First-principles data

1. zinc-blende carborundum, (110) face, film thickness: 13.9 Å, termination: H: HSE06@PBE electron affinity 3.0 eV
2. Ti2SiGeO8 (#71), substitutional Ta on the Ti site, site fraction 1/6: PBEsol (remark: doubtful) net spin magnetic moment per cell 0.434 μ_B, largest on-site spin moment 0.088 μ_B
3. Si4GeC3 (#215), substitutional P on the C site, site fraction 1/12: rSCAN (remark: doubtful: it includes the strain energy of another functional's geometry) energy of substitution -0.7 eV
4. Ga8Se5S3, sheet: HSE06@PBE calculated widest band gap in the vicinity of the Fermi level 3.113 eV, calculated gap between the highest occupied and lowest unoccupied levels 3.113 eV
5. TiSi (Cmmm): SCAN mean density of states in a window of roughly ±0.2 eV centred on E_F 0.507 states/eV per atom, average Fermi velocity 4.980 10⁵ m/s
6. fluorite-type cobalt disilicide (#225), substitutional Ge on the Si site, site fraction 1/16: PBEsol mean density of states in a window of roughly ±0.4 eV centred on E_F 0.350 states/eV per atom
7. YTaO4 (yttrium orthotantalate) (#14): PBEsol formation energy per atom -3.3 eV/atom [experiment: YTaO4 (M' monoclinic, P2/c): formation enthalpy = -2067 kJ/mol (powder, 298 K, oxide melt solution calorimetry with literature oxide enthalpies)]
8. Be2Cr (#194), (10-10) face, film thickness 7.3 Å: LDA (remark: doubtful) mean density of states in a window of roughly ±0.2 eV centred on E_F 0.639 states/eV per atom
9. Pb3S2Se (#139), substitutional P on the S site, site fraction 1/10: r2SCAN cell parameter a 4.270 Å, c-axis lattice parameter 18.05 Å, doped-site bond distance d_avg, averaged over the 6 nearest neighbours 2.921 Å, per-atom volume change ΔV/V_0 -0.750 %
10. AlIn3Ga4As8 (R3m): MACE-MPA-0 (machine-learned potential) formation energy per atom -0.3 eV/atom
11. WTaS2Se2 (P-6m2): LDA (remark: doubtful) mean density of states in a window of roughly ±0.4 eV centred on E_F 0.382 states/eV per atom
12. InP (indium monophosphide), (110) face, film thickness 12.6 Å: PBE average nearest-neighbor distance 2.555 Å, distance between the top and bottom atomic planes of the slab 10.99 Å, minimum nearest-neighbour distance 2.536 Å
13. YSc2InN4 (I-4m2), (100) surface, 4.6 Å film: PBE calculated band gap 1.1 eV
14. NaLiSe (F-43m), (110) surface, 4.6 Å film: SCAN (remark: doubtful: the cells may differ in a second way, such as a distortion that only some of them made, so their differences needn't come from the stated change) ionization potential (IP) 4.5 eV
15. Ge7Si5 (#156), substitutional As on the Ge site (site 6 of 7), doped with 3.57% arsenic: LAK (remark: doubtful: the moment doesn't fit the electron count, so bands are partly filled on this k-mesh) net spin magnetic moment per cell 0.771 μ_B, largest on-site spin moment 0.023 μ_B
16. Mo2Pt3Pd (#25), (110) face, film thickness 6.7 Å: PET-OMat-S (machine-learned potential) surface energy per unit area 1.9 J m⁻²